DFT results

tetragonal neodymium cuprate (I4/mmm, no. 139) / r2SCAN+rVV10 / magnetic moment per atom: 0.83 μB per atom
trigonal YScN2 (P3m1, no. 156) / MACE-MPA-0 (machine-learned potential) (remark: doubtful) / C44: 104.9 GPa / VRH Poisson's ratio: 0.323 / speed of sound (longitudinal, polycrystalline): 6.887 km/s / polycrystalline shear wave velocity: 3.525 km/s / elastic-constant Debye temperature TD: 472.2 K
CoBrCl, two-dimensional structure, strained +1% along both in-plane axes / MACE-MPA-0 (machine-learned potential) / lowest zone-center optical phonon frequency (negative if imaginary): 69.76 cm-1
trigonal hafnium carbide (P3m1, no. 156) / DFT (LDA) / mass per unit volume: 10.54 g/cc / mean NN distance: 2.128 Å / lattice parameter a: 3.591 Å / cell length c: 26.89 Å / mean Hf-site bond distance (CN = 4): 2.144 Å [experimental value: HfC (fcc, Fm-3m): density 12.3 g/cm³]
Ta2CrC3 (P-3m1) / DFT-PBEsol / magnetic moment per atom: 0.29 μB per atom
cubic PdKCsF6 (F-43m, no. 216) / SCAN / cell volume per atom: 17.3 Å3/atom
BaCaZr2O6 (P4/mmm) / SevenNet-l3i5 (machine-learned potential) / cell volume per atom: 14.9 Å3/atom
tetragonal Ni4Ti2Hf2Si7 (I4/mmm, no. 139) / DFT-PBE / cell volume per atom: 13.6 Å3/atom
indium nitride / DFT-PBE / cell volume per atom: 16.3 Å3/atom [experimental value: volume 15.39 Å³/atom (diffraction)]
double perovskite NbScBa2O6 / DFT-PBEsol / total (electronic + ionic) dielectric constant: 51.4 [experimental value: NbScBa2O6 (phase not stated): static permittivity 35.7 (ceramic, microwave)]
tetragonal Ag2CaGeO4 (I-42m, no. 121), +2.4% [100] uniaxial strain / PBE0@PBE / calculated energy gap: 2.64 eV
Ti3Hf2C2N3 (R3m), +2.4% biaxial strain in the (0001) plane, other dimensions held / DFT-r2SCAN / electronic DOS in a window of about ±0.2 eV centered on the Fermi energy: 0.281 states/eV per atom / E_strained − E_unstrained: 24.66 meV atom⁻¹ / mean in-plane stress (negative in compression): 14.74 GPa
orthorhombic KCO2 (Pbam, no. 55), shear strain of +1.5% between the [010] and [001] directions / DFT-PBE (remark: doubtful) / hole eff. mass (directional harmonic avg.): 2.989 mₑ
MgPbN2 (R-3m) / WC / C44: 82.99 GPa / VRH Poisson's ratio: 0.208 / speed of sound (longitudinal, polycrystalline): 5.566 km/s / polycrystalline shear wave velocity: 3.378 km/s / elastic-constant Debye temperature TD: 475.4 K
orthorhombic SnCaRb2IBr5 (Pmmm, no. 47) / PET-OMat-S+D3(BJ) (machine-learned potential) / E_f: -1.74 eV atom⁻¹
monoclinic InScO3 (Cm, no. 8) / MACE-MPA-0 (machine-learned potential) / cell volume per atom: 13.0 Å3/atom
trigonal AlGa3In2P6 (P3m1, no. 156) / DFT-r2SCAN / hole eff. mass (directional harmonic avg.): 0.275 mₑ
monoclinic InSc5N6 (P2/m, no. 10) / DFT-r2SCAN / lowest zone-center optical phonon frequency (negative if imaginary): 128.4 cm-1
L21 Co2MnSi / DFT-PBEsol / cell volume per atom: 10.7 Å3/atom [experimental value: volume 11.09 Å³/atom (diffraction)]
rhombohedral bismuth telluride (R-3m, no. 166), (0001) plane strained biaxially by +1.6% / r2SCAN+D3(BJ)-ATM+SOC / cell volume per atom: 35.4 Å3/atom [experimental value: unstrained Bi2Te3 (R-3m): volume 33.87 Å³/atom (diffraction)]
AlB5N6 (Amm2), at 6 GPa / DFT (LDA) (remark: doubtful) / hole eff. mass (directional harmonic avg.): 1.134 mₑ
Zr4InAlN2 (P-6m2), -2% biaxial strain in the (0001) plane / DFT-PBEsol / lattice parameter a: 3.181 Å / cell length c: 14.78 Å / mass per unit volume: 6.858 g/cc / mean NN distance: 2.435 Å / minimum first-shell distance around Al: 2.976 Å / distance from aluminum to the furthest atom in its first coordination sphere: 3.181 Å
trigonal AlMn8NbTa2 (P3m1, no. 156) / DFT-PBE / calculated k-mesh bandgap (can be wider than the actual bandgap, values under 0.1 eV given as 0): 0.00 eV
monoclinic ordered Ta0.5Nb0.5O2 (P2_1/c, no. 14), +3% [100] uniaxial strain / DFT-r2SCAN / cell volume per atom: 11.9 Å3/atom
BaCoPdAs2 (I-4m2) / DFT-PBEsol (remark: not the ground state; doubtful) / magnetic moment per atom: 0.28 μB per atom
K4HgAs2 (R-3m) / revPBE / compression modulus: 18 GPa
ZnGeN2 (R3m), at 5 GPa / PET-OMat-S (machine-learned potential) / cell volume per atom: 11.6 Å3/atom [experimental value: ZnGeN2 (Pna21) at ambient pressure: volume 11.40 Å³/atom (diffraction)]
monoclinic VNaAs2O7 (C2, no. 5) / PBE+U / E_f: -2.00 eV atom⁻¹
hexagonal Mn2In2N3Cl3 (P-6m2, no. 187) / PET-OMat-S (machine-learned potential) / cell volume per atom: 16.8 Å3/atom
rhombohedral YInSc3N5 (R3m, no. 160) / DFT-PBE / hole eff. mass (directional harmonic avg.): 0.412 mₑ
monoclinic ordered Zr0.4Ti0.6N (C2/m, no. 12), P = 1.5 GPa / MACE-MPA-0 (machine-learned potential) / cell volume per atom: 10.7 Å3/atom
rhombohedral ordered Sc0.5Ga0.5N (R-3m, no. 166), same cell size and shape as ScInN2 / AM05 / calculated energy gap: 0.72 eV